Calculated properties

With rVV10, we obtain for C16H12N2O8PtS4 (P-1) (at 4 GPa) (remark: doubtful: the cell isn't fully relaxed) a CBM effective mass of 1.14 m_e.

With SevenNet-0 (machine-learned potential), we obtain for Li3PuO4 (I4/mmm) an elastic stiffness coefficient c44 of 57.50 GPa, a Poisson's ratio (Hill) of 0.237, a polycrystalline longitudinal sound velocity of 5.283 km/s, an isotropic aggregate VS of 3.102 km/s and a θD from the mean sound velocity of 469.9 K.

With DFT-LDA, we obtain for Xe (xenon) (P63/mmc) a CBM effective mass of 0.33 m_e.

Calculations on C10H8I2N2Pt (C2/c) with r2SCAN+D3(BJ) yield a computed band gap Eg of 1.8 eV.

Calculations on Li2Sn3SiTe6 (C2/m) with r²SCAN yield a D_calc of 5.824 g/cm³, an average nearest-neighbor distance ⟨dNN⟩ of 2.947 Å, a length of lattice vector a of 18.62 Å, a lattice constant b of 4.246 Å, a unit-cell edge length c of 8.625 Å and a conventional unit cell angle β of 103.2 degrees.

Calculations on InAl2As3 (Imm2) (-1% uniaxial strain along [001]) with DFT-LDA yield a hole effective mass (harmonic mean over directions) of 0.191 m_e, a strain energy per atom of 0.494 meV/atom and an applied uniaxial stress (σ > 0 for tension) of -0.655 GPa.

With GGA-PBEsol, we obtain for MgZn6S6Se (R3m) (at 0.5 GPa) a mean atomic volume of 20 Å^3/atom.

With r²SCAN, we obtain for Ba2SrLu4O9 (R32) (at 10 GPa) a length of lattice vector a of 5.838 Å, a unit-cell edge length c of 24.21 Å, a D_calc of 8.407 g/cm³, an average nearest-neighbor distance ⟨dNN⟩ of 2.210 Å, a shortest Ba–X distance (X in the first shell) of 2.661 Å and a longest center-to-vertex distance in the Ba coordination polyhedron of 2.749 Å.

Calculations on SrMgLiSi2 (P42/mmc) (on the lattice of SrMgZnSi2) with PET-OMat-S (machine-learned potential) yield a G_Hill of 38.57 GPa, an isotropic Young's modulus in the Voigt–Reuss–Hill (VRH) scheme of 91.09 GPa, an elastic stiffness coefficient c11 of 86.43 GPa, an elastic stiffness coefficient c12 of 20.20 GPa, an elastic stiffness coefficient c13 of 29.23 GPa and an elastic stiffness coefficient c33 of 101.0 GPa.

With LAK, we obtain for Mg4Pt2GaPb (P-6m2) (on the lattice of Mg4Pt2GaGe) a density of states within about 0.2 eV of the Fermi energy of 0.141 states/eV per atom.

Calculations on CsCuF6 (R-3) (+0.5% biaxial strain in the (10-10) plane) with r²SCAN yield a mean atomic volume of 17 Å^3/atom.

With HSE, we obtain for Ca2AuO2Cl (R-3m) (+2% biaxial strain in the (0001) plane) a CBM effective mass of 0.54 m_e.

With PET-OMat-S+D3(BJ) (machine-learned potential), we obtain for Cd5Zn2STe6 (Cm) a heat of formation of -0.4 eV atom⁻¹.

Calculations on Ba2FePbO6 (Fm-3m) with PBEsol+U (remark: not the ground state) yield a mean atomic volume of 14 Å^3/atom.

Experiment gives MnSn2 (tetragonal, I4/mcm) an ordered moment of 2.33 μB (for Mn, 4.2 K). Calculations on MnSn2 (I4/mmm) with GGA-PBEsol (remark: not the ground state) yield an elastic stiffness coefficient c33 of 62.25 GPa, an elastic stiffness coefficient c44 of -27.94 GPa and a highest spin magnetic moment among all atomic sites of 3.420 Bohr magnetons.

Calculations on Zn2In2GaGe (P-1) (P-1 order with 33% unlike pairs) with HSE yield a computed band gap Eg of 0.0 eV.

With r²SCAN, we obtain for RuRhCo6 (Pmm2) (-2% biaxial strain in the (001) plane) a magnetic moment of 1.4 μ_B/atom.

With SCAN0, we obtain for ordered Sn0.5Ge0.5O2 (I-4) a computed minimum vertical band gap of 5.959 eV.

With GGA-PBEsol, we obtain for Sr3Bi2 (tristrontium dibismuthide) (R-3c) a mean atomic volume of 45 Å^3/atom.

When HfSi (Pnma) is measured, the volume is 16.97 Å³/atom (diffraction). Calculations on HfSi (Cmmm) with GGA-PBEsol yield a mean atomic volume of 17 Å^3/atom.

Calculations on BaSrZr3O8 (Cm) with GGA-PBEsol yield a K0 of 110 GPa.

As measured, LiBr (Fm-3m) at ambient pressure has a volume of 20.81 Å³/atom (diffraction). With r²SCAN, we obtain for wurtzite LiBr (P63mc) (at 1.5 GPa) a mean atomic volume of 24 Å^3/atom.

Calculations on TaCo2B4 (Immm) with r2SCAN-L yield a mean atomic volume of 8 Å^3/atom.

With r²SCAN, we obtain for Y2SeO6 (I-42m) (-2% biaxial strain in the (110) plane) a computed band gap Eg of 4.3 eV.

With HSE12s, we obtain for CaVCrB6 (Imm2) (+1.6% biaxial strain in the (001) plane, other dimensions held) a density of states within about 0.2 eV of the Fermi energy of 0.311 states/eV per atom, a strain energy per atom of 7.695 meV/atom and a mean in-plane normal stress in the tension-positive convention of 8.038 GPa.

With GGA-PBEsol, we obtain for Tl2Li2SeTe (P4mm) a heat of formation of -0.7 eV atom⁻¹.

When unstrained InSe (rhombohedral, R3m) is measured, the band gap is 1.32 eV (indirect). With HSE06+D3, we obtain for 3R-indium(II) selenide (-2% uniaxial strain along [1-100]) a computed band gap Eg of 1.3 eV.

Calculations on CdGa2O4 (cadmium gallium oxide) (P-42m) with r²SCAN yield a CBM effective mass of 0.27 m_e.

With SOGGA11, we obtain for C6H2Br2N2O (P212121) a hole effective mass (harmonic mean over directions) of 6.736 m_e.

Calculations on CdY2Cu2 (P4/mbm) with r2SCAN+D3(BJ) yield a computed band gap Eg of 0.0 eV.

Calculations on C6H5NO2 (P-1) with HSE06+BSE yield an Eb^exc of the direct-exciton ground state of 2.776 eV and an EX (lowest bright state) of 3.321 eV.

Calculations on Hf2N2O (C2/m) (-1% biaxial strain in the (001) plane) with HSE06@PBE yield a computed band gap Eg of 3.2 eV.